Simulation summary

When ordered Ba0.5Sr0.5NbO3 (Fm-3m, #225) (+1.5% biaxial strain in the (001) plane, other dimensions held) is calculated with r2SCAN, the density of states within about 0.2 eV of the Fermi level is 0.265 states/eV per atom, the energy relative to the unstrained cell is 8.139 meV/atom and the mean in-plane stress, positive in tension is 6.217 GPa.
When Sn2SeTe (P-6m2) is calculated with PBE, the density of states within about 0.2 eV of the Fermi level is 0.153 states/eV per atom and the mean Fermi velocity is 5.736 10⁵ m/s.
We ran optB88-vdW on HfPd5 (F-43m, #216) and found that its density of states within about 0.2 eV of the Fermi level is 0.711 states/eV per atom.
We ran PW91 on CaCu5-type LaNi5 (P6/mmm) (+1.6% biaxial strain in the (0001) plane, other dimensions held) and found that its density of states within about 0.2 eV of the Fermi level is 0.979 states/eV per atom, its spin polarisation near the Fermi level is -36.75 % and its largest spin moment on one atom is 0.343 μB.
We ran PBE on WGeSi (I4mm) (+1% biaxial strain in the (001) plane) and found that its density of states within about 0.2 eV of the Fermi level is 0.167 states/eV per atom, its mean Fermi velocity is 4.652 10⁵ m/s, its energy relative to the unstrained cell is 3.894 meV/atom and its mean in-plane stress, positive in tension is 4.213 GPa.
We ran PBEsol on Nb and found that its density of states within about 0.2 eV of the Fermi level is 1.466 states/eV per atom, its mean Fermi velocity is 5.782 10⁵ m/s, its shear modulus (Hill average) is 30.44 GPa, its Young's modulus (Hill average) is 86.57 GPa, its elastic constant C11 is 266.4 GPa and its elastic constant C12 is 143.7 GPa. Measurements on Nb (Im-3m) find a shear modulus of 37 GPa, a Young's modulus of 105 GPa (293 K, isotropic aggregate), a C11 of 246 GPa (cubic, single crystal, 298 K) and a C12 of 132.9 GPa (298 K, ultrasonic pulse superposition).
We ran LDA on Pb2BiSbS6 (C2/m, #12) (remark: doubtful) and found that its density of states within about 0.2 eV of the Fermi level is 0.249 states/eV per atom.
When FePt2Ni (P4/mmm) is calculated with vdW-DF-C09, the density of states within about 0.2 eV of the Fermi level is 0.870 states/eV per atom, the spin polarisation near the Fermi level is -53.22 % and the largest spin moment on one atom is 3.144 μB.
When TiTa2NbRu4 (Cmmm, #65) is calculated with SCAN, the density of states within about 0.2 eV of the Fermi level is 0.854 states/eV per atom.
When BaCuSnO4 (I4mm, #107) (at 2.5 GPa) is calculated with PBEsol (remark: doubtful), the density of states within about 0.2 eV of the Fermi level is 0.148 states/eV per atom.
When NbHf2MoC4 (Cmm2, #35) (on the lattice of NbW2MoC4) is calculated with rSCAN, the density of states within about 0.2 eV of the Fermi level is 0.574 states/eV per atom.
When Mn3Co (P4/mmm, #123) (+3% biaxial strain in the (001) plane, other dimensions held) is calculated with PBE (remark: doubtful), the density of states within about 0.2 eV of the Fermi level is 0.984 states/eV per atom, the mean Fermi velocity is 2.027 10⁵ m/s, the spin polarisation near the Fermi level is 56.94 %, the largest spin moment on one atom is 2.981 μB, the energy relative to the unstrained cell is 20.97 meV/atom and the mean in-plane stress, positive in tension is 8.858 GPa.
When Cd3BN3 (P4/mmm, #123) (on the lattice of Mn3BN3) is calculated with r2SCAN, the density of states within about 0.2 eV of the Fermi level is 0.088 states/eV per atom.
We ran LDA on TaW2N3 (P-6m2, #187) (+2% biaxial strain in the (0001) plane, other dimensions held) and found that its density of states within about 0.2 eV of the Fermi level is 0.423 states/eV per atom, its energy relative to the unstrained cell is 21.14 meV/atom and its mean in-plane stress, positive in tension is 16.35 GPa.
We ran optB88-vdW on LaIr3Si2 (P6/mmm) (on the lattice of LaIr3Ge2) and found that its density of states within about 0.2 eV of the Fermi level is 0.400 states/eV per atom.
When ZrTaAl2 (P4/mmm, #123) is calculated with PBE, the density of states within about 0.2 eV of the Fermi level is 0.590 states/eV per atom and the mean Fermi velocity is 5.319 10⁵ m/s.
We ran rev-vdW-DF2 on Rb2CdHfSe4 (P-6m2, #187) (+0.75% biaxial strain in the (0001) plane) (remark: doubtful) and found that its density of states within about 0.2 eV of the Fermi level is 0.547 states/eV per atom.
We ran r2SCAN on ordered AlAs0.25Sb0.75 (Cmmm, #65) and found that its density of states within about 0.2 eV of the Fermi level is 0.426 states/eV per atom.
When beta-MgPd3 (Pm-3m, #221) is calculated with PBEsol, the density of states within about 0.2 eV of the Fermi level is 0.994 states/eV per atom, the shear modulus (Hill average) is 48.11 GPa, the Young's modulus (Hill average) is 130.6 GPa, the elastic constant C11 is 184.7 GPa, the elastic constant C12 is 135.9 GPa and the elastic constant C44 is 75.62 GPa.
We ran WC on L12-ordered CoNi3 and found that its density of states within about 0.2 eV of the Fermi level is 1.489 states/eV per atom, its mean Fermi velocity is 2.387 10⁵ m/s, its spin polarisation near the Fermi level is -80.01 % and its largest spin moment on one atom is 1.714 μB. As measured, CoNi3 (Fm-3m) has an ordered moment of 1.9 μB (for Co, neutron diffraction).
We ran PW91 on Ag5NiSn2 (Pmm2, #25) (+1.6% uniaxial strain along [001]) and found that its density of states within about 0.2 eV of the Fermi level is 0.328 states/eV per atom.
We ran PBE+D3(BJ) on TaWTe8 (P422, #89) (-1.5% uniaxial strain along [001]) and found that its density of states within about 0.2 eV of the Fermi level is 0.431 states/eV per atom, its energy relative to the unstrained cell is 1.910 meV/atom and its uniaxial stress, positive in tension is -1.438 GPa.
When TiTa3 (R-3m, #166) (on the lattice of TiMo3) is calculated with PBEsol, the density of states within about 0.2 eV of the Fermi level is 1.372 states/eV per atom, the mean Fermi velocity is 4.555 10⁵ m/s, the Drude plasma energy (mean over directions) is 8.028 eV, the Drude plasma energy (in the basal plane) is 7.988 eV, the Drude plasma energy (along c) is 8.108 eV and the resistivity times mean free path, ρλ (mean over directions) is 4.317 10⁻¹⁶ Ω m².
We ran PBE on B2 AgMg (Pm-3m, #221) (on the lattice of AgCd) and found that its density of states within about 0.2 eV of the Fermi level is 0.304 states/eV per atom, its mean Fermi velocity is 12.72 10⁵ m/s, its Drude plasma energy (mean over directions) is 8.277 eV and its resistivity times mean free path, ρλ (mean over directions) is 9.502 10⁻¹⁶ Ω m².
We ran LDA on fcc Ti and found that its density of states within about 0.2 eV of the Fermi level is 1.765 states/eV per atom and its mean Fermi velocity is 3.381 10⁵ m/s.
We ran PBEsol on VWN2 (Imm2) and found that its density of states within about 0.2 eV of the Fermi level is 0.516 states/eV per atom and its mean Fermi velocity is 3.940 10⁵ m/s.
We ran PBEsol on CrTeO6 (P4mm, #99) (at 5 GPa) (remark: doubtful) and found that its density of states within about 0.2 eV of the Fermi level is 0.117 states/eV per atom.
We ran LDA on ZrNbO4 (P4/mmm) and found that its density of states within about 0.2 eV of the Fermi level is 0.734 states/eV per atom.
We ran PBEsol on a sheet of TaMoTe4 and found that its density of states within about 0.2 eV of the Fermi level is 0.732 states/eV per atom and its mean in-plane Young's modulus of the sheet is 60.20 N/m.
When GeSiCSn (Pmm2, #25) (at 16 GPa) is calculated with PBE+D3, the density of states within about 0.2 eV of the Fermi level is 0.222 states/eV per atom and the mean Fermi velocity is 9.320 10⁵ m/s.
When TiMoN2 (P-3m1, #164) (on the lattice of HfMoN2) is calculated with WC (remark: doubtful), the density of states within about 0.2 eV of the Fermi level is 0.296 states/eV per atom.
When Pt2GeSi (Pmc21) (+3.38% shear strain between [001] and [100]) is calculated with PBEsol, the density of states within about 0.2 eV of the Fermi level is 0.235 states/eV per atom, the energy relative to the unstrained cell is 3.303 meV/atom and the shear stress is 2.006 GPa.